Q: What does SCAN give for Ca3Mn2O8 [R-3m]?
A: The magnetization M is 0.31 Bohr magnetons per atom.

Task: estimate the LDA result for Heusler Ni2MnSn [Fm-3m].
Answer: magnetization M 0.95 Bohr magnetons per atom
In the lab, it shows a saturation moment per atom of 1.012 μB (saturation magnetisation).

Q: What does BLYP give for MnFe2Ni9 [Cmmm] (+0.8% biaxial strain in the (001) plane)?
A: The magnetization M is 1.22 Bohr magnetons per atom.

Q: What does PBE give for A-type Pr2O3 [P-3m1] (-1.5% uniaxial strain along [1-100])?
A: The magnetization M is 0.80 Bohr magnetons per atom.

Q: What does revPBE give for V3CrO8 [Cmmm]?
A: The magnetization M is 0.42 Bohr magnetons per atom.

Task: estimate the PBEsol result for α-MnAs [P63/mmc].
Answer: magnetization M 1.45 Bohr magnetons per atom
Experimentally, it has a saturation moment per atom of 1.7 μB (hexagonal NiAs-type, single crystal, 0 K, magnetization).

Q: What does PBEsol give for NaCoO2 [Pmmn]?
A: The magnetization M is 0.50 Bohr magnetons per atom.

Q: What does SCAN give for Hf2TiCrN4 [P2/m]?
A: The magnetization M is 0.01 Bohr magnetons per atom.

Task: estimate the LDA result for AlNi [P4/mmm] (on the lattice of AlCu).
Answer: magnetization M 0.00 Bohr magnetons per atom

Q: What does r²SCAN give for CrFeN2 [P-4m2] (on the lattice of VFeN2)?
A: The magnetization M is 0.55 Bohr magnetons per atom.

Q: What does LDA (VWN) give for Gd3CSb [Pm-3m] (+6.75% shear strain between [110] and [001])?
A: The magnetization M is 4.24 Bohr magnetons per atom.

Task: estimate the r²SCAN result for L10 NiFe [P4/mmm] (+0.75% uniaxial strain along [001]).
Answer: magnetization M 1.77 Bohr magnetons per atom
In the lab, unstrained Fe0.5Ni0.5 (alloy, Fm-3m) shows a saturation moment per atom of 1.56 μB (single crystal, 300 K, disordered, volume magnetization).